{"compound": "calcium hydroxybromide", "space_group": "#186", "method": "r2SCAN+D3", "net magnetization [μB per atom]": 0.00}
{"compound": "SO3", "space_group": "Cc", "measured": "SO3 (Pna21): volume = 14.49 Å³/atom (diffraction)", "method": "r2SCAN+rVV10", "volume [Å³ per atom]": 12.7}